When In2Al6P5As3 (P3m1, #156) is calculated with M06-SX, the calculated smallest direct gap is 1.899 eV.

We ran HSE06 on LaAu2AlO4 (C2/m) and found that its calculated smallest direct gap is 2.539 eV.

When Na2HgBr4 (Cmmm, #65) is calculated with HSE06, the calculated smallest direct gap is 2.994 eV.

When CsCdAlP2 (C2/m) is calculated with PBEsol, the calculated smallest direct gap is 1.073 eV.

When Rb2TeCl4Br2 (I4/mmm) (+0.8% uniaxial strain along [110]) is calculated with HSE06, the calculated smallest direct gap is 3.330 eV and the hole mass (harmonic mean over directions) is 1.380 m_e.

When Ge7Si (P-4m2, #115) (under biaxial strain of -2.4% in the (001) plane) is calculated with B3LYP (remark: doubtful: the k-mesh, or the interpolation on it, may be too coarse), the calculated smallest direct gap is 1.713 eV.

When La3NbO7 (Cmcm, #63) (+2.4% uniaxial strain parallel to [010]) is calculated with DD-PBE0, the calculated smallest direct gap is 4.934 eV.

We ran HSEsol on MgCd3SeTe3 (P3m1, #156) (under biaxial strain of -3.6% in the (0001) plane) and found that its calculated smallest direct gap is 1.177 eV and its median energy of the optical transitions is 5.379 eV.

When C2H6Se6 (P21/c) (-1.5% uniaxial strain along [010]) is calculated with PBEsol+D3(BJ), the calculated smallest direct gap is 0.686 eV.

When Pb2AlNbO6 (Fm-3m) (+1.2% uniaxial strain along [110]) is calculated with LDA, the calculated smallest direct gap is 2.451 eV.

We ran HSE06 on enargite-type copper selenophosphate (under biaxial strain of -3% in the (001) plane) and found that its calculated smallest direct gap is 1.292 eV. In the lab, Cu3PSe4 (Pmn21) shows an optical gap of 1.4 eV (at room temperature, by diffuse reflectance, on a powder).

When C8H4Cr2Te8P2 (Cmce, #64) is calculated with r2SCAN0, the calculated smallest direct gap is 1.894 eV.